DFT results

- CdAuLu6 (Pm-3), at 4 GPa: PET-OMat-S (machine-learned potential) volume 24.3 Å³/atom
- wurtzite zinc(II) oxide: DFT-PBE volume 12.4 Å³/atom; vs measured: volume 11.90 Å³/atom (298 K, diffraction)
- tetragonal tin(II) fluoride: MACE-MPA-0 (machine-learned potential) volume 20.4 Å³/atom; vs measured: SnF2 (P212121): volume 18.11 Å³/atom (diffraction)
- B27 titanium monosilicide, at 2.5 GPa: DFT (LDA) volume 13.9 Å³/atom
- Al2Nb (I4/mmm), at 9 GPa: DFT-r2SCAN volume 15.3 Å³/atom
- MoV3O6 (R3): DFT-PBEsol volume 9.7 Å³/atom
- cubic LaTiO3 (Pm-3m), at 4 GPa: DFT-PBEsol volume 11.7 Å³/atom; vs measured: LaTiO3 (Pm-3m) at ambient pressure: volume 12.05 Å³/atom (diffraction)
- aluminium phosphide (P63/mmc): GFN1-xTB (tight binding) volume 21.0 Å³/atom
- MnSc2S4 (Fd-3m): SevenNet-0 (machine-learned potential) volume 21.4 Å³/atom; vs measured: volume 21.30 Å³/atom (diffraction)
- NbV2MoO6 (R3): DFT-PBEsol (remark: doubtful) volume 10.2 Å³/atom
- trinickel boride (Pnma): DFT-r2SCAN volume 9.2 Å³/atom; vs measured: volume 9.48 Å³/atom (293 K, diffraction)
- WZ gallium(III) arsenide: Tersoff (force field) volume 22.6 Å³/atom; vs measured: GaAs (F-43m): volume 22.59 Å³/atom (diffraction)
- rhombohedral bismuth(III) selenide (R-3m): DFT (LDA) volume 27.4 Å³/atom; vs measured: volume 28.38 Å³/atom (diffraction)
- SnGeO4 (Cmmm): DFT-PBEsol volume 10.8 Å³/atom
- Pb3HfZr2O9 (Cmmm): DFT-PBE volume 14.6 Å³/atom
- SnGeS2 (Cm): DFT (LDA) volume 20.8 Å³/atom